First-principles data

- germanium carbide, ultrathin sheet, two layers, turned 180°, C over C: DFT (LDA) theoretical minimum direct energy gap 1.719 eV
- In2AlBN4 (space group P3m1), 1 + 1 superlattice: PET-OMAD-S (machine-learned potential) enthalpy of formation -0.26 eV per atom
- NbPbSi2C2Sn2 (space group Pm), 2 + 2 superlattice: DFT-PBEsol volume per atom 17.5 Å³ per atom
- ScRu3C (space group Pm-3m): SevenNet-0 (machine-learned potential) volume per atom 13.6 Å³ per atom
- NbWS2Te2 (space group R3m), 2 + 2 superlattice: PBE+D3(BJ) enthalpy of formation -0.62 eV per atom
- PdBrCl (space group R3m), 1 + 1 superlattice: r2SCAN+rVV10 (remark: doubtful) D(E) averaged from about 0.4 eV below to about 0.4 eV above E_F 1.419 states/eV per atom
- NaLiTi4O6 (space group P-3m1), 2 + 2 superlattice: revPBE (remark: doubtful: it includes the strain energy of another functional's geometry) enthalpy of formation -2.31 eV per atom
- hcp gold: EAM (force field) volume per atom 17.0 Å³ per atom; vs experiment: volume = 17.77 Å³/atom (diffraction)
- Sr4TeSe3 (space group Pm-3m): DFT-PBE crystal density 4.497 g/cm³, average distance from each atom to its closest neighbor 3.208 Å, lattice parameter a 6.415 Å, avg. distance from Sr to its 6 NNs 3.208 Å
- ScInAlN3 (space group Imm2): WC theoretical electronic band gap 1.76 eV
- Ag4CoCuSn2 (space group Pm), 1 + 1 superlattice: DFT-r2SCAN D(E) averaged from about 0.4 eV below to about 0.4 eV above E_F 0.358 states/eV per atom, spin polarization around the Fermi energy -17.40 %, largest atomic spin magnetic moment 1.534 μB
- NiAgCu2 (space group P4/mmm): DFT-PBEsol (remark: doubtful) D(E) averaged from about 0.4 eV below to about 0.4 eV above E_F 0.580 states/eV per atom
- NbSSe, ultrathin sheet, two layers, turned 180°, Se over S: PBE+D3(BJ) lattice parameter a 3.365 Å, average distance from each atom to its closest neighbor 2.508 Å, thickness d from the bottommost to the topmost atom 9.818 Å, distance between the centres of the two layers 6.571 Å
- HfScV2Al4Sb4 (space group C222), 2 + 2 superlattice: DFT-PBEsol volume per atom 18.5 Å³ per atom
- Nb6InPt (space group Pm-3), 1 + 1 superlattice: DFT-r2SCAN D(E) averaged from about 0.4 eV below to about 0.4 eV above E_F 1.107 states/eV per atom
- SnBiSbTe4, ultrathin sheet: DFT-r2SCAN (remark: doubtful) valence band maximum below the vacuum level 5.14 eV